First-principles data

Task: estimate the r2SCAN meta-GGA result for BaSrAuGe₂Si (No. 69).
Answer: rigidity modulus 41.9 GPa, Young's modulus (Y) 102 GPa, lateral contraction ratio ν 0.21, D_calc 6.35 g/cm³, bulk modulus −V(∂P/∂V) 57.8 GPa and AU 0.42

Task: estimate the r2SCAN meta-GGA result for KLuBeS₃ (No. 63).
Answer: hole effective mass along a 0.30 mₑ, mh* (∥ c) 4.5 mₑ and b-axis hole mass mh,b 6.0 mₑ

Task: estimate the HSE06 hybrid DFT result for Cs2KTlF6 (Fm-3m).
Answer: computed electronic band gap 5.85 eV

Q: What does r2SCAN shifted to the HSE06 gap give for Ca₂EuSbO₆ (No. 7)?
A: The absorption threshold for vertical transitions at α = 1 μm⁻¹ is 3.20 eV, the computed absorption onset relative to the band gap is 0.05 eV, the absorption threshold for vertical transitions at α = 10 μm⁻¹ is 3.26 eV, the direct optical absorption coefficient α at λ = 589 nm is 0.00 per μm and the ideal PCE at 0.5 μm absorber thickness (direct transitions only) is 2.7 %.

Q: What does r2SCAN meta-GGA give for CaAu₄InGa₂ (No. 166) (remark: metallic, and in good metals electrons carry most of the heat)?
A: The B/G is 3.99, the longitudinal wave velocity is 2.98 km s⁻¹, the transverse sound velocity is 1.29 km s⁻¹, the mean sound speed is 1.46 km s⁻¹, the characteristic Debye temperature Θ is 159 K and the glass limit of κ_lat is 0.41 W/m-K.

Task: estimate the r2SCAN+U result for AgCu₃O₄ (No. 84).
Answer: hull distance 43 meV/atom and D_calc 6.90 g/cm³

Task: estimate the HSE06 hybrid DFT result for Ni₂FeS₄ (No. 227).
Answer: computed electronic band gap 0.00 eV

Q: What does r2SCAN meta-GGA give for Co2PtSn4 (R-3m) (remark: metallic, and in good metals electrons carry most of the heat)?
A: The B/G is 1.98, the longitudinal wave velocity is 4.20 km s⁻¹, the transverse sound velocity is 2.31 km s⁻¹, the mean sound speed is 2.57 km s⁻¹, the characteristic Debye temperature Θ is 288 K and the glass limit of κ_lat is 0.69 W/m-K.

Q: What does r2SCAN meta-GGA give for Sr₂CuCrO₃S (No. 129)?
A: The slope of Eg versus pressure is 0.0 meV/GPa, the computed volume deformation potential of the band gap aV is 0.00 eV, the log-log slope of magnetic moment versus volume is 0.16 and the bulk modulus −V(∂P/∂V) is 101 GPa.

Q: What does r2SCAN meta-GGA give for Li₃Ge₂Cl₇ (No. 36)?
A: The mh* (∥ c) is 1.1 mₑ, the b-axis hole mass mh,b is 2.1 mₑ and the hole effective mass along a is 2.5 mₑ.

Q: What does r2SCAN meta-GGA give for LaAgZn₂ (No. 225)?
A: The volume per atom is 20.7 Å³/atom.

Task: estimate the r2SCAN+U result for purple bronze TlMo₆O₁₇.
Answer: D(EF) 0.039 per eV per atom

Q: What does r2SCAN+rVV10 give for Tl₆SBr₄ (No. 128)?
A: The magnitude of the Br quadrupole coupling constant is 21.1 MHz and the highest zero-field quadrupole resonance frequency of the Br nuclei is 11.5 MHz.

Task: estimate the r2SCAN+rVV10 result for Na₄Si₂Te₅ (No. 2).
Answer: volume per atom 29.9 Å³/atom
As measured, Na4Si2Te5 (P21/c) has a volume of 30.54 Å³/atom (293 K, diffraction).

Q: What does r2SCAN+rVV10 shifted to the HSE06 gap give for Pb(O₂)Br₂ (No. 12)?
A: The absorption threshold for vertical transitions at α = 1 μm⁻¹ is 3.94 eV, the computed absorption onset relative to the band gap is 0.37 eV, the absorption threshold for vertical transitions at α = 10 μm⁻¹ is 4.91 eV, the direct optical absorption coefficient α at λ = 589 nm is 0.00 per μm and the ideal PCE at 0.5 μm absorber thickness (direct transitions only) is 0.0 %.

Task: estimate the HSE06 hybrid DFT result for Mg₂Ta₂O₇ (No. 2).
Answer: computed electronic band gap 5.58 eV

Q: What does r2SCAN+rVV10 give for Sc₂In₃UTe₆ (No. 12)?
A: The average QTAIM atomic volume of Sc is 12.3 Å³, the average QTAIM atomic volume of In is 29.0 Å³, the average QTAIM atomic volume of U is 24.0 Å³ and the average QTAIM atomic volume of Te is 41.0 Å³.

Q: What does r2SCAN meta-GGA give for Fe₂SnP (No. 59)?
A: The D(EF) is 0.48 per eV per atom.

Q: What does r2SCAN meta-GGA give for HfZrPd (I4mm)?
A: The real part of the dielectric function at 633 nm is -3.1 and the imaginary part of the dielectric function at 633 nm is 33.

Q: What does r2SCAN meta-GGA give for La₂RhPt (No. 38)?
A: The volume per atom is 24.4 Å³/atom.

Q: What does r2SCAN shifted to the HSE06 gap give for strontium gallate (No. 122)?
A: The absorption threshold for vertical transitions at α = 1 μm⁻¹ is 4.66 eV, the computed absorption onset relative to the band gap is 0.03 eV, the absorption threshold for vertical transitions at α = 10 μm⁻¹ is 5.35 eV, the direct optical absorption coefficient α at λ = 589 nm is 0.00 per μm and the ideal PCE at 0.5 μm absorber thickness (direct transitions only) is 0.0 %.

Q: What does r2SCAN+rVV10 give for Rb₂(OH)Br (No. 11)?
A: The Br 4p electron count per atom (filled states) is 5.8 and the VBM-referenced center of mass of the occupied Br 4p partial DOS is -1.27 eV.

Q: What does r2SCAN meta-GGA give for MgMnPd₁₄ (No. 123)?
A: The volume per atom is 15.0 Å³/atom.

Task: estimate the r2SCAN meta-GGA result for Pd₅AuSn₄ (No. 71).
Answer: computed electronic band gap 0.00 eV

Q: What does r2SCAN+rVV10 shifted to the HSE06 gap give for Na₂CdSnSe₂S₂ (No. 5)?
A: The refractive index extrapolated to infinite wavelength is 2.36, the clamped-ion dielectric permittivity ε(∞) is 5.59, the n(589 nm) is 2.55, the zero-frequency electronic birefringence Δn(0) is 0.206, the refractive-index anisotropy at 589 nm is 0.227 and the absorption threshold for vertical transitions at α = 1 μm⁻¹ is 2.54 eV.

Q: What does r2SCAN+rVV10 give for Ba₂ScAs₂ (No. 72)?
A: The volume per atom is 32.1 Å³/atom.

Q: What does r2SCAN+rVV10 give for SrAu₂SiTe₄ (No. 23)?
A: The Au 5d electron count per atom (filled states) is 9.7, the VBM-referenced center of mass of the occupied Au 5d partial DOS is -3.90 eV, the Si 3p electron count per atom (filled states) is 2.5, the Te 5s electron count per atom (filled states) is 1.8, the VBM-referenced center of mass of the occupied Te 5s partial DOS is -11.69 eV and the Te 5p electron count per atom (filled states) is 4.5.

Q: What does r2SCAN meta-GGA give for La₂Zn₄Ga₃Ge (No. 115)?
A: The La 5d PDOS at EF (states/eV/La atom) is 0.49, the La 4f PDOS at EF (states/eV/La atom) is 0.11, the Zn 3d PDOS at EF (states/eV/Zn atom) is 0.012, the Ga 4s PDOS at EF (states/eV/Ga atom) is 0.036, the Ga 4p PDOS at EF (states/eV/Ga atom) is 0.34 and the Ge 4s PDOS at EF (states/eV/Ge atom) is 0.085.

Task: estimate the r2SCAN meta-GGA result for Ba₃AlN₃ (No. 14).
Answer: energy separation between the two highest valence bands 0.00 eV

Task: estimate the r2SCAN meta-GGA result for Y₄GaPS₂ (No. 10).
Answer: interband part of Im ε(ω) at a photon energy of 0.5 eV 23, interband part of Im ε(ω) at a photon energy of 0.75 eV 27, interband part of Im ε(ω) at a photon energy of 1 eV 21, interband part of Im ε(ω) at a photon energy of 1.25 eV 16, interband part of Im ε(ω) at a photon energy of 1.5 eV 12 and interband part of Im ε(ω) at a photon energy of 2 eV 8.5

Task: estimate the r2SCAN meta-GGA result for FePdAl2 (P4/mmm).
Answer: interband part of Im ε(ω) at a photon energy of 3 eV 9.4 and interband part of Im ε(ω) at a photon energy of 5 eV 9.9

Task: estimate the r2SCAN+U result for Bi₃FeCr₂O₁₂ (No. 15).
Answer: volume per atom 13.4 Å³/atom